{"compound": "Nb2WMoS8", "space_group": "P-6m2", "method": "GFN1-xTB (tight binding)", "remark": "doubtful: it relaxed to a cell whose proportions differ from the given one's by over 8%", "calculated band gap [eV]": 0.00}
{"compound": "Li8BaSrB4O12", "space_group": "Cmmm", "method": "DFT-PBEsol", "electron effective mass [m_e]": 0.63}
{"compound": "HfOsSi", "space_group": "P-62m", "system": "-2.4% uniaxial strain along [11-20]", "method": "DFT-r2SCAN", "remark": "doubtful: the average over energy may be far from the value at the Fermi level itself, and can even change the other way", "density of states within about 0.2 eV of the Fermi level [states/eV per atom]": 0.405}
{"compound": "Ti3PtAl4", "space_group": "Pm", "method": "DFT (LDA)", "density of states within about 0.2 eV of the Fermi level [states/eV per atom]": 0.681}
{"compound": "Cu3BiP2Cl2", "space_group": "Fmm2", "method": "DFT-PBE", "volume [Å³/atom]": 20.9}
{"compound": "ScInN2", "space_group": "C2/m", "system": "+3.38% shear strain between [100] and [010]", "method": "DFT-PBE", "calculated band gap [eV]": 1.30}
{"compound": "PtNi3Ge2Si2", "space_group": "Pm", "system": "+1.5% biaxial strain in the (001) plane", "method": "SevenNet-l3i5 (machine-learned potential)", "volume [Å³/atom]": 13.9}
{"compound": "magnesium diiodide", "system": "sheet", "method": "DFT-PBEsol", "ionization potential [eV]": 6.39}
{"compound": "barium hafnium sulfide", "space_group": "P6_3/mmc", "method": "DFT-r2SCAN", "volume [Å³/atom]": 25.5}
{"compound": "hexagonal tungstia", "space_group": "P6/mmm", "system": "at 10 GPa", "method": "SevenNet-0 (machine-learned potential)", "volume [Å³/atom]": 14.8, "experiment": "WO3 (P6/mmm) at ambient pressure: volume 14.99 Å³/atom (diffraction)"}
{"compound": "Co2NiAl", "space_group": "I4/mmm", "system": "+1.5% shear strain between [100] and [001]", "method": "DFT-PBEsol", "density of states within about 0.2 eV of the Fermi level [states/eV per atom]": 1.162, "mean Fermi velocity [10⁵ m/s]": 2.282, "spin polarisation near the Fermi level [%]": -63.84, "largest spin moment on one atom [μB]": 1.175, "energy relative to the unstrained cell [meV/atom]": 1.061, "shear stress [GPa]": 2.060}
{"compound": "Sc5Al2P7", "space_group": "C2/m", "system": "+2% biaxial strain in the (010) plane, other dimensions held", "method": "DFT-r2SCAN", "density of states within about 0.4 eV of the Fermi level [states/eV per atom]": 0.108, "energy relative to the unstrained cell [meV/atom]": 10.72, "mean in-plane stress, positive in tension [GPa]": 4.584}
{"compound": "Pb2TiZrO6", "space_group": "P4/mmm", "method": "DFT-PBEsol", "volume [Å³/atom]": 13.2}
{"compound": "HfTiSiGeO8", "space_group": "I-4m2", "method": "MACE-MPA-0 (machine-learned potential)", "shear modulus (Hill average) [GPa]": 70.44, "Young's modulus (Hill average) [GPa]": 189.8, "elastic constant C11 [GPa]": 291.5, "elastic constant C12 [GPa]": 168.9, "elastic constant C13 [GPa]": 139.4, "elastic constant C33 [GPa]": 390.4}
{"compound": "PdNiGe", "space_group": "P3m1", "method": "DFT-PBE", "volume [Å³/atom]": 14.2}
{"compound": "ZrVSi2", "space_group": "P2_1/m", "method": "DFT-PBEsol", "formation energy [eV/atom]": -0.65}